Computed values

formula  space group  system  lab value  functional  remark  result
monoclinic Pb2Ge2Se3Te3  #8  -  -  DFT-LDA  -  unit cell dimension a 18.80 angstrom; cell parameter along the b axis 4.056 angstrom; unit-cell parameter c 7.094 angstrom; crystal density 7.445 g cm⁻³; average nearest-neighbour interatomic distance 2.747 angstrom; β (conventional cell) 103.4 °
monoclinic WO3  P21/c  -1.6% uniaxial strain along [001]  WO3 (monoclinic, P21/c): a = 7.297, b = 7.528, c = 7.68 Å (powder, P21/n setting, XRD Rietveld refinement, on the paper's own axes); unstrained WO3 (P21/c): density 7.27 g/cm³ (X-ray density)  DFT (PBE)  doubtful: the cells may differ in a second way, such as a distortion that only some of them made, so their differences needn't come from the stated change  unit cell dimension a 7.747 angstrom; cell parameter along the b axis 7.603 angstrom; crystal density 6.753 g cm⁻³; average nearest-neighbour interatomic distance 1.813 angstrom; shortest O–neighbor distance in the first coordination shell 1.801 angstrom; maximum first-shell bond length around oxygen 2.004 angstrom
orthorhombic KBiZr2O6  #25  +2.4% [010] uniaxial strain  -  DFT (PBE)  -  unit cell dimension a 4.122 angstrom; cell parameter along the b axis 8.617 angstrom; unit-cell parameter c 4.213 angstrom; crystal density 5.844 g cm⁻³; average nearest-neighbour interatomic distance 2.168 angstrom; shortest Zr–neighbor distance in the first coordination shell 1.990 angstrom
trigonal Al2Pb  #164  -  -  r2SCAN meta-GGA  -  unit cell dimension a 3.219 angstrom; unit-cell parameter c 7.428 angstrom; crystal density 6.508 g cm⁻³; average nearest-neighbour interatomic distance 2.920 angstrom
rhombohedral manganese(II) selenide  #166  -1.5% equibiaxial strain in (0001)  unstrained MnSe (cubic, Fm-3m): density 5.45 g/cm³ (298 K)  DFT (PBEsol)  -  unit cell dimension a 3.698 angstrom; unit-cell parameter c 9.275 angstrom; crystal density 6.074 g cm⁻³; average nearest-neighbour interatomic distance 2.636 angstrom; shortest Se–neighbor distance in the first coordination shell 2.636 angstrom; maximum first-shell bond length around selenium 2.636 angstrom
PdAuAgPb  R-3m  at 5 GPa  -  DFT (PBE)  -  unit cell dimension a 4.716 angstrom; unit-cell parameter c 23.17 angstrom; crystal density 13.81 g cm⁻³; average nearest-neighbour interatomic distance 2.873 angstrom; average Pb-site bond length (8 nearest neighbors) 2.891 angstrom
rhombohedral PtNi6  #166  non-spin-polarized  -  DFT (PBE)  -  unit cell dimension a 2.584 angstrom; unit-cell parameter c 42.70 angstrom; crystal density 11.04 g cm⁻³; average nearest-neighbour interatomic distance 2.481 angstrom
fcc nickel  -  -  a = 3.52 Å (cubic, 300 K), density 8.9 g/cm³ (cubic, 293 K)  DFT (PBEsol)  -  unit cell dimension a 3.462 angstrom; crystal density 9.396 g cm⁻³; average nearest-neighbour interatomic distance 2.448 angstrom; shortest Ni–neighbor distance in the first coordination shell 2.448 angstrom; maximum first-shell bond length around nickel 2.448 angstrom
monoclinic Cu4V3SbO8  #12  -  -  PBE+U  -  unit cell dimension a 11.17 angstrom; cell parameter along the b axis 6.460 angstrom; unit-cell parameter c 6.850 angstrom; β (conventional cell) 123.0 °
tetragonal Na2Mn4Zn2O7  #136  -  -  PBE+U  -  unit cell dimension a 11.08 angstrom; unit-cell parameter c 3.377 angstrom
greenockite (cadmium(II) sulfide)  -  +0.8% equibiaxial strain in (0001)  unstrained CdS (hexagonal, P63mc): density 4.82 g/cm³ (298 K); unstrained CdS (wurtzite, P63mc): a = 4.14, c = 6.75 Å  DFT (PBE)  -  unit cell dimension a 4.234 angstrom; unit-cell parameter c 6.789 angstrom; crystal density 4.553 g cm⁻³; average nearest-neighbour interatomic distance 2.577 angstrom; shortest Cd–neighbor distance in the first coordination shell 2.577 angstrom; maximum first-shell bond length around cadmium 2.578 angstrom
orthorhombic VNbO4  #47  non-spin-polarized  -  DFT (PBE)  -  unit cell dimension a 2.911 angstrom; cell parameter along the b axis 6.717 angstrom; unit-cell parameter c 6.778 angstrom; crystal density 5.208 g cm⁻³; average nearest-neighbour interatomic distance 1.982 angstrom
orthorhombic InGaAsSb  #25  -  -  DFT (PBEsol)  -  unit cell dimension a 4.286 angstrom; cell parameter along the b axis 4.324 angstrom; unit-cell parameter c 6.130 angstrom; crystal density 5.573 g cm⁻³; average nearest-neighbour interatomic distance 2.582 angstrom
tetragonal CaYAsS  #123  -  -  DFT (PBEsol)  -  unit cell dimension a 4.027 angstrom; unit-cell parameter c 5.703 angstrom; crystal density 4.237 g cm⁻³; average nearest-neighbour interatomic distance 2.847 angstrom
tetragonal Co2ZrSi2  #139  -  -  DFT (PBEsol)  -  unit cell dimension a 3.705 angstrom; unit-cell parameter c 9.584 angstrom; crystal density 6.698 g cm⁻³; average nearest-neighbour interatomic distance 2.350 angstrom; shortest Si–neighbor distance in the first coordination shell 2.221 angstrom; maximum first-shell bond length around silicon 2.342 angstrom
monoclinic CdZnNb2S7  #5  -0.75% equibiaxial strain in (001)  -  DFT (PBEsol)  -  unit cell dimension a 7.405 angstrom; cell parameter along the b axis 10.68 angstrom; unit-cell parameter c 6.456 angstrom; crystal density 3.862 g cm⁻³; average nearest-neighbour interatomic distance 2.288 angstrom; shortest S–neighbor distance in the first coordination shell 2.199 angstrom
cubic Fe3Sb4O6F6  #217  -  -  PBE+U  -  unit cell dimension a 8.410 angstrom
cubic perovskite BZO  -  under 5 GPa pressure  BaZrO3 (Pm-3m) at ambient pressure: a = 4.19 Å; BaZrO3 (perovskite type, Pm-3m) at ambient pressure: density 6.232 g/cm³ (X-ray cell volume)  DFT (PBEsol)  -  unit cell dimension a 4.140 angstrom; crystal density 6.474 g cm⁻³; average nearest-neighbour interatomic distance 2.241 angstrom; average Ba-site bond length (12 nearest neighbors) 2.927 angstrom
trigonal NbWS3Te  #156  -0.8% equibiaxial strain in (0001)  -  PBE+D3(BJ)  -  unit cell dimension a 3.285 angstrom; unit-cell parameter c 12.29 angstrom; crystal density 7.239 g cm⁻³; average nearest-neighbour interatomic distance 2.484 angstrom; shortest Te–neighbor distance in the first coordination shell 2.719 angstrom; maximum first-shell bond length around tellurium 2.719 angstrom
Li2NbBiO6  R-3  +0.75% uniaxial strain along [0001]  -  DFT (PBEsol)  -  unit cell dimension a 5.198 angstrom; unit-cell parameter c 14.42 angstrom; crystal density 6.079 g cm⁻³; average nearest-neighbour interatomic distance 1.974 angstrom; shortest Bi–neighbor distance in the first coordination shell 2.112 angstrom; maximum first-shell bond length around bismuth 2.112 angstrom
trigonal SnGeSi  #164  -0.75% [11-20] uniaxial strain  -  DFT (PBEsol)  -  unit cell dimension a 4.151 angstrom; unit-cell parameter c 10.24 angstrom; crystal density 4.793 g cm⁻³; average nearest-neighbour interatomic distance 2.464 angstrom; shortest Sn–neighbor distance in the first coordination shell 2.582 angstrom; maximum first-shell bond length around tin 2.805 angstrom
monoclinic SnSi3C2Ge2  #6  under 10 GPa pressure  -  r2SCAN meta-GGA  -  unit cell dimension a 4.792 angstrom; cell parameter along the b axis 3.050 angstrom; unit-cell parameter c 7.911 angstrom; crystal density 5.346 g cm⁻³; average nearest-neighbour interatomic distance 2.035 angstrom; shortest C–neighbor distance in the first coordination shell 1.830 angstrom
orthorhombic Sr2BiNbO6  #25  under 12 GPa pressure  -  DFT (PBEsol)  -  unit cell dimension a 4.011 angstrom; cell parameter along the b axis 7.809 angstrom; unit-cell parameter c 4.552 angstrom; crystal density 6.675 g cm⁻³; average nearest-neighbour interatomic distance 2.064 angstrom; shortest Sr–neighbor distance in the first coordination shell 2.381 angstrom
orthorhombic Sn3SiGe4  #38  +1.6% [001] uniaxial strain  -  DFT (PBE)  -  unit cell dimension a 4.267 angstrom; cell parameter along the b axis 8.545 angstrom; unit-cell parameter c 12.39 angstrom; crystal density 4.962 g cm⁻³; average nearest-neighbour interatomic distance 2.572 angstrom; shortest Sn–neighbor distance in the first coordination shell 2.639 angstrom